Simulation summary

## orthorhombic SiSn in Pmma
DFT-LDA results
remark: without LO-TO splitting
maximum zone-center phonon frequency (no LO-TO splitting): 412 cm⁻¹

## orthorhombic Ga2PAs in Pmn2_1, +2.4% [010] uniaxial strain
GFN1-xTB (tight binding) results
elastic strain energy: 3.466 meV per atom
uniaxial normal stress (compression negative): 1.986 GPa

## rhombohedral Zn2SnSiO6 in R3, +2.4% equibiaxial strain in (0001)
PBE+D3(BJ) results
hole effective mass mh* harmonically averaged over directions: 2.714 m₀

## WMoO4 in P-6m2, -2% biaxial strain in the (0001) plane
GGA-PBEsol results
electron effective mass m*: 0.66 m₀

## hexagonal zirconium mononitride (ZrN) in P6_3/mmc, in the NbN lattice
GGA-PBEsol results
mean nearest-neighbour distance: 2.194 Å
mean bond length between the Zr site and its 6 nearest neighbours: 2.194 Å

## alpha-germanium monosulfide, +1.2% equibiaxial strain in (100)
HSE06@PBE results
calculated band-gap energy: 1.92 eV
observed: unstrained GeS (orthorhombic layered, Pnma): band gap = 1.69 eV (80 K, optical absorption)

## trigonal SnPtS4 in P3m1
PBE+D3(BJ) results
second-order elastic constant C33: 33.12 GPa
second-order elastic constant C44: 12.59 GPa
ν_VRH: 0.246

## triclinic RbVI2O8 in P-1
PBE+U results
volume per atom: 17.6 A^3/atom

## orthorhombic BaPbSn2O6 in Amm2, +1.6% equibiaxial strain in (001)
PET-OMat-S (machine-learned potential) results
elastic strain energy: 5.914 meV per atom
average in-plane stress (tensile positive): 3.957 GPa

## rhombohedral Mn3SnN in R-3m, external pressure of 16 GPa
GGA-PBE results
volume per atom: 11.0 A^3/atom

## rock-salt zirconium monocarbide in Fm-3m
DFT-LDA results
lattice parameter a: 4.642 Å
D_calc: 6.855 g cm⁻³
mean nearest-neighbour distance: 2.321 Å
observed: a = 4.7 Å, density = 6.6 g/cm³ (cubic, 293 K)

## TiFeTe4 in P2/m
r²SCAN+rVV10 results
remark: doubtful: it includes the strain energy of another functional's geometry
formation energy per atom: -0.39 eV/atom

## rutile germania, ε_biax = +1% in the (001) plane, all other strains zero
GGA-PBE results
calculated band-gap energy: 0.97 eV
observed: unstrained GeO2 (rutile, P42/mnm): band gap = 4.68 eV

## trigonal PdNiAgIn2 in P3m1, ε_biax = +1.5% in the (0001) plane, all other strains zero
GGA-PBEsol results
mean nearest-neighbour distance: 2.640 Å
shortest bond length from Pd to its first coordination sphere: 2.681 Å
longest center-to-vertex distance in the Pd coordination polyhedron: 2.924 Å

## Lu2ZrN2S2 in P-6m2
GGA-PBE results
electron effective mass m*: 0.56 m₀

## trigonal TiTaAlC in P-3m1, ordered P-3m1 structure with 0% unlike-atom pairs
GGA-PBEsol results
average DOS within approximately ±0.4 eV of the Fermi level: 0.318 states/eV per atom

## orthorhombic Fe7Co in Immm, +1% equibiaxial strain in (001)
GGA-PBEsol results
volume per atom: 11.1 A^3/atom

## HfTi3N4 in Cmmm, +1.5% shear strain between [100] and [010]
GGA-PBEsol results
average DOS within approximately ±0.2 eV of the Fermi level: 0.399 states/eV per atom
elastic strain energy: 1.105 meV per atom
stress in shear: 2.354 GPa

## hexagonal indium monotelluride (InTe) in P6_3/mmc, -1.2% equibiaxial strain in (0001)
PBE+D3(BJ) results
remark: without LO-TO splitting
maximum zone-center phonon frequency (no LO-TO splitting): 206 cm⁻¹

## stannite-type Cu2HgGeS4, +1.5% [110] uniaxial strain
GGA-PBEsol results
volume per atom: 19.6 A^3/atom
observed: unstrained Cu2HgGeS4 (I-42m): volume = 19.84 Å³/atom (diffraction)

## HfTi2V2N5 in R-3m, +1.6% uniaxial strain along [0001], other dimensions held
r²SCAN results
mean nearest-neighbour distance: 2.124 Å
shortest bond length from Hf to its first coordination sphere: 2.187 Å
longest center-to-vertex distance in the Hf coordination polyhedron: 2.187 Å

## monoclinic TiCoNi2Ge4 in Pm
WC results
formation energy per atom: -0.24 eV/atom

## LiMg2Pt in Fm-3m, +1% biaxial strain in the (001) plane
GGA-PBE results
remark: without LO-TO splitting
maximum zone-center phonon frequency (no LO-TO splitting): 373 cm⁻¹

## orthorhombic SnSi3 in Fmm2, shear strain of +1.8% between the [100] and [001] directions
DFT-LDA results
remark: without LO-TO splitting
maximum zone-center phonon frequency (no LO-TO splitting): 486 cm⁻¹